First-principles data

Compound; Symmetry; System; experiment; Theory; Result
Li₂TiO₃; No. 12; -; Li2TiO3 (C2/c): volume = 8.86 Å³/atom (diffraction); r2SCAN; volume 8.8 Å³/atom
TaW₃C; No. 129; ISPIN = 1; -; r2SCAN; calculated band gap 0.00 eV
palmierite-type Sr₃V₂O₈; -; -; volume = 14.10 Å³/atom (diffraction); PBE0; volume 14.1 Å³/atom
KPdCrF6; R3; -; -; r2SCAN+U; calculated band gap 1.79 eV